When rock-salt SrSe (Fm-3m) is calculated with PBE0 (remark: without LO-TO splitting), the highest optical phonon frequency at Γ is 134 cm-1. In the lab, it shows a zone-centre TO phonon of 141 cm⁻¹.
When B2 TlBr is calculated with vdW-DF3-opt2 (remark: without LO-TO splitting), the highest optical phonon frequency at Γ is 44 cm-1. In experiments on it, the zone-centre TO phonon is 43 cm⁻¹ (table mostly at 300 K).
When galena (PbS) is calculated with LAK (remark: negative for an imaginary frequency, so the structure is unstable in this method; without LO-TO splitting), the highest optical phonon frequency at Γ is -60 cm-1. Experiment gives PbS (Fm-3m) a highest zone-centre phonon of 65 cm⁻¹ (at 300 K).
We ran rev-vdW-DF2 on monoclinic AuAgTe₄ (P2/c, monoclinic) (remark: without LO-TO splitting) and found that its highest optical phonon frequency at Γ is 162 cm-1. When it is measured, the highest zone-centre phonon is 158 cm⁻¹ (300 K, polarized Raman).
We ran BEEF-vdW on zircon-type VLuO₄ (I4₁/amd, tetragonal) (remark: without LO-TO splitting) and found that its highest optical phonon frequency at Γ is 871 cm-1. In the lab, it shows a highest zone-centre phonon of 899 cm⁻¹ (Raman).
We ran DFT-PBEsol on brucite MgO₂H₂ (remark: without LO-TO splitting) and found that its highest optical phonon frequency at Γ is 3675 cm-1. As measured, it has a highest zone-centre phonon of 3650 cm⁻¹ (layered 1T brucite type, Raman spectroscopy).
We ran vdW-DF2 on wulfenite (MoPbO₄) (remark: without LO-TO splitting) and found that its highest optical phonon frequency at Γ is 821 cm-1. Experimentally, it has a highest zone-centre phonon of 866 cm⁻¹ (powder, Raman).
We ran B3LYP on LaVO4 (P21/c) (remark: without LO-TO splitting) and found that its highest optical phonon frequency at Γ is 900 cm-1. As measured, it has a highest zone-centre phonon of 882 cm⁻¹ (single crystal, polarized Raman).
When rhombohedral Bi₂Te₃ (R-3m, rhombohedral) is calculated with rVV10 (remark: without LO-TO splitting), the highest optical phonon frequency at Γ is 133 cm-1. In the lab, it shows a highest zone-centre phonon of 134 cm⁻¹ (single crystal, 298 K, A1g Raman mode, bulk, Raman spectroscopy).
When CsCl-type TlI is calculated with DFT-PBEsol (remark: without LO-TO splitting), the highest optical phonon frequency at Γ is 32 cm-1. When it is measured, the zone-centre TO phonon is 53 cm⁻¹ (CsCl type, infrared absorption).
When 1T-SnS₂ is calculated with revPBE+D3 (remark: without LO-TO splitting), the highest optical phonon frequency at Γ is 336 cm-1. In experiments on SnS2 (P-3m1), the highest zone-centre phonon is 339 cm⁻¹ (single crystal, room-temperature far-infrared reflectivity).
When trigonal HfCs₂F₆ (P-3m1, trigonal) is calculated with DFT-PBEsol (remark: without LO-TO splitting), the highest optical phonon frequency at Γ is 572 cm-1.